DFT results

According to PBE, the (001) surface of bcc Mo (film thickness 7.9 Å) has a vacuum work function of 3.94 eV. Measurements on the (001) surface of Mo (Im-3m) find a work function of 4.5 eV (single crystal, (001) face, thermionic emission).

At the PBEsol level, neutral V<sub>Ru</sub> (site 2 of 2) in Al<sub>6</sub>Ni<sub>2</sub>CoRu<sub>3</sub> [P-3m1, #164] (36 atoms per supercell) shows an average outward breathing displacement of the defect's nearest neighbours of -0.084 Å and a maximum host-atom displacement Δr<sub>max</sub> of 0.136 Å.

At the PBE level, the (11-20) surface of Zn3SSe2 [P3m1] (8.0 Å film) shows a mean nearest-neighbour distance of 2.367 Å, a film thickness t from the outermost nuclear positions of 6.503 Å and a smallest interatomic separation of 2.283 Å.

According to HSE06@PBE, ordered In<sub>0.5</sub>Al<sub>0.5</sub>P [P3m1, #156] has a calculated energy band gap of 2.17 eV. Experiment gives In0.5Al0.5P (zincblende random alloy, F-43m) a smallest direct gap of 2.6 eV (film, low-temperature optical absorption).

At the PBE level, S<sub>P</sub> (next to 3 Zn and 6 Zr) in ZnZrP [P31m, #157] (substituted fraction x = 1/9) shows a density of electronic states g(E) within roughly 0.4 eV on either side of the Fermi level of 0.589 states/eV per atom.

At the PBE+D3(BJ) level, an atomically thin sheet of ordered MoS<sub>1.5</sub>Te<sub>0.5</sub> [P2<sub>1</sub>/m, #11] (2 monolayers) shows a cleaving energy of 0.53 J m⁻².

According to SevenNet-l3i5 (machine-learned potential), GaCo<sub>2</sub>As [P2<sub>1</sub>, #4] (remark: without LO-TO splitting) has an ω<sub>max</sub>(Γ) of 302 cm^-1.

According to LDA, ordered MoS<sub>0.5</sub>Te<sub>1.5</sub> [P3m1, #156] has a calculated largest gap near E<sub>F</sub> of 0.218 eV and a calculated highest occupied to lowest unoccupied eigenvalue gap of 0.218 eV.

According to PBE, ordered Sc<sub>0.8</sub>Al<sub>0.2</sub>N [C2/m, #12] has a length of lattice vector a of 10.38 Å, a lattice parameter b of 3.135 Å, a lattice parameter c of 7.679 Å, a volumetric mass density of 4.212 g/cm^3, a mean nearest-neighbour distance of 2.186 Å and a conventional-cell β of 119.2 degrees.

At the PBE+D3(BJ) level, the (010) surface of orthorhombic PbCsBr<sub>3</sub> [Pnma, #62] (film thickness 6.8 Å) (remark: doubtful: it includes the strain energy of another functional's geometry) shows a surface energy of 0.32 J m⁻².

At the PBEsol level, the (0001) surface of Li3Ga2 [R-3m] (9.2 Å film) shows a film thickness t from the outermost nuclear positions of 7.805 Å.

At the PBEsol level, the (110) surface of TiO2(B) [C2/m] (10.7 Å film) shows an ionization energy of 7.34 eV. In the lab, TiO2 (P42/mnm) shows an ionisation energy of 8 eV ((110) face).

At the PBE level, W<sub>Ti</sub> in C49 TiSi<sub>2</sub> (substituted fraction x = 1/10) shows a density of electronic states g(E) within roughly 0.4 eV on either side of the Fermi level of 0.335 states/eV per atom.

According to LDA, Ta2AsP [Pc] has a calculated energy band gap of 0.00 eV.

At the PBEsol level, the (11-20) surface of SnGe<sub>2</sub> [P3m1, #156] (8.5 Å thick hydrogen-passivated film) shows a surface energy referenced to the bulk and molecular H<sub>2</sub> of 0.353 J m⁻².

At the PBEsol level, a neutral Al vacancy in hcp Al [P63/mmc] (36-atom cell) shows a density of electronic states g(E) within roughly 0.4 eV on either side of the Fermi level of 0.402 states/eV per atom.